First-principles data

PBEsol predicts that a neutral Sr vacancy in Sr2LaRh4Sb3 in P-4m2 (30-atom cell) has a D(E) averaged from about 0.4 eV below to about 0.4 eV above EF of 0.638 states/eV per atom.

HSE06 predicts that Cr3Au5 in Cmmm (remark: not the ground state) has a D(E) averaged from about 0.4 eV below to about 0.4 eV above EF of 0.283 states/eV per atom, a spin polarisation in the vicinity of the Fermi level of 4.23 % and a largest local magnetic moment (spin contribution) of 4.176 μ_B.

r2SCAN gives tetragonal Sc2V2Ge2N in I4/mmm (remark: doubtful: the cell's symmetry or starting geometry may have kept it from a lower structure) a D(E) averaged from about 0.4 eV below to about 0.4 eV above EF of 0.778 states/eV per atom.

LDA gives hexagonal ZrMn6Ge6 in P6/mmm a D(E) averaged from about 0.4 eV below to about 0.4 eV above EF of 0.768 states/eV per atom, a spin polarisation in the vicinity of the Fermi level of 15.78 % and a largest local magnetic moment (spin contribution) of 1.748 μ_B. Measurements on ZrMn6Ge6 (P6/mmm) find an ordered moment of 2.15 μB (for Mn, 2 K, neutron powder diffraction).

OFR2 gives hexagonal ordered Hf0.25Zr0.75N in P-6m2 a D(E) averaged from about 0.4 eV below to about 0.4 eV above EF of 0.268 states/eV per atom.

r2SCAN gives neutral V_{B} in orthorhombic Ir3B2 in Fdd2 (30-atom cell) a D(E) averaged from about 0.4 eV below to about 0.4 eV above EF of 0.618 states/eV per atom.

r²SCAN+D3(BJ) gives neutral S_{W} (3-fold site) in monoclinic ordered WVS2.5Te1.5 in Pm (24-atom cell) a D(E) averaged from about 0.4 eV below to about 0.4 eV above EF of 0.352 states/eV per atom.

OFR2 predicts that tetragonal ordered BaIrSn0.5Si0.5 in P4mm has a D(E) averaged from about 0.4 eV below to about 0.4 eV above EF of 0.578 states/eV per atom.

HSE12s gives CoTeS2 in R-3m a D(E) averaged from about 0.4 eV below to about 0.4 eV above EF of 0.215 states/eV per atom.

PBEsol gives neutral V_{Zr} (site 2 of 2) in hexagonal ScHfZr6 in P-6m2 (24-atom cell) a D(E) averaged from about 0.4 eV below to about 0.4 eV above EF of 1.112 states/eV per atom.

r2SCAN gives Bi_{Sn} in tetragonal MoRh6Sn in P4/mmm (1 in 4) a D(E) averaged from about 0.4 eV below to about 0.4 eV above EF of 0.657 states/eV per atom.

PBEsol gives orthorhombic NiAu6Cu5 in Immm a D(E) averaged from about 0.4 eV below to about 0.4 eV above EF of 0.402 states/eV per atom, a shear modulus (VRH average) of 38.55 GPa, a Young's modulus (Voigt–Reuss–Hill average) of 107.8 GPa, an isotropic Poisson ratio (VRH) of 0.398, a polycrystalline longitudinal sound velocity of 3.853 km s⁻¹ and a speed of sound (shear waves, polycrystal) of 1.588 km s⁻¹.

LDA predicts that SrIr2In2 in Fmmm has a D(E) averaged from about 0.4 eV below to about 0.4 eV above EF of 0.501 states/eV per atom.

HSE06 predicts that Al_{Ga} (8-fold site) in tetragonal Ca2Au4AgGa3 in P-4m2 (16.7% Al) has a D(E) averaged from about 0.4 eV below to about 0.4 eV above EF of 0.361 states/eV per atom.

LDA gives Ca2Cu4ZnGe3 in P-4m2 a D(E) averaged from about 0.4 eV below to about 0.4 eV above EF of 0.406 states/eV per atom.

PBEsol gives Nb substituting for Ti in HfTiInN in P-3m1 (1 in 8) a D(E) averaged from about 0.4 eV below to about 0.4 eV above EF of 0.431 states/eV per atom.

PBEsol gives tetragonal Ni3Cu in P4/mmm a D(E) averaged from about 0.4 eV below to about 0.4 eV above EF of 1.278 states/eV per atom, a spin polarisation in the vicinity of the Fermi level of -55.67 % and a largest local magnetic moment (spin contribution) of 0.634 μ_B.

LDA predicts that P_{C} (site 2 of 2) in monoclinic Si7C in Cm (1 in 4) has a D(E) averaged from about 0.4 eV below to about 0.4 eV above EF of 0.119 states/eV per atom.

r2SCAN predicts that neutral Au_{Sn} in rhombohedral AuSn2Sb in R-3m (28-atom cell) has a D(E) averaged from about 0.4 eV below to about 0.4 eV above EF of 0.451 states/eV per atom.

LDA predicts that tetragonal In5CP4 in I4/m has a D(E) averaged from about 0.4 eV below to about 0.4 eV above EF of 0.517 states/eV per atom.

r²SCAN+D3(BJ) gives neutral V_{Zr} (next to 6 Se) in trigonal Zr3Se2Te4 in P-3m1 (36-atom cell) a D(E) averaged from about 0.4 eV below to about 0.4 eV above EF of 0.394 states/eV per atom.

TM predicts that H substituting for N in rock-salt MnN in Fm-3m (1 in 16) (remark: not the ground state) has a D(E) averaged from about 0.4 eV below to about 0.4 eV above EF of 0.579 states/eV per atom, a spin polarisation in the vicinity of the Fermi level of 8.53 %, a net spin magnetisation per cell of 51.11 μ_B and a largest local magnetic moment (spin contribution) of 3.226 μ_B.

GAM gives neutral V_{Bi} in monoclinic Ba4BiTeO in P21/m (28-atom cell) a D(E) averaged from about 0.4 eV below to about 0.4 eV above EF of 0.753 states/eV per atom.

TASK predicts that monoclinic niobium(III) oxide in C2/c has a D(E) averaged from about 0.4 eV below to about 0.4 eV above EF of 0.224 states/eV per atom.

TASK predicts that neutral V_{Ba} in tetragonal BaAgIn6 in P4/mmm (32-atom cell) has a D(E) averaged from about 0.4 eV below to about 0.4 eV above EF of 0.307 states/eV per atom.

r2SCAN predicts that monoclinic Y15LuAs2P6Te8 in Cm has a D(E) averaged from about 0.4 eV below to about 0.4 eV above EF of 0.346 states/eV per atom.

TASK predicts that hexagonal SrCuGe in P63/mmc has a D(E) averaged from about 0.4 eV below to about 0.4 eV above EF of 0.595 states/eV per atom.

HSE06 gives Cl_{N} (next to 6 Mo) in trigonal TiMoAlN in P-3m1 (1 in 8) a D(E) averaged from about 0.4 eV below to about 0.4 eV above EF of 0.358 states/eV per atom.

rVV10 predicts that VSnPt2Se8 in P2/m has a D(E) averaged from about 0.4 eV below to about 0.4 eV above EF of 0.450 states/eV per atom, a spin polarisation in the vicinity of the Fermi level of 39.02 % and a largest local magnetic moment (spin contribution) of 1.190 μ_B.

HSE12+SOC predicts that Sn substituting for Ti in ScTiO in P4/nmm (1 in 8) has a D(E) averaged from about 0.4 eV below to about 0.4 eV above EF of 0.318 states/eV per atom.

LDA predicts that Sr_{Ta} in hexagonal ditantalum nitride in P-31m (1 in 18) has a D(E) averaged from about 0.4 eV below to about 0.4 eV above EF of 0.338 states/eV per atom.

SCAN gives hexagonal HfMoN2 in P-6m2 a D(E) averaged from about 0.4 eV below to about 0.4 eV above EF of 0.403 states/eV per atom.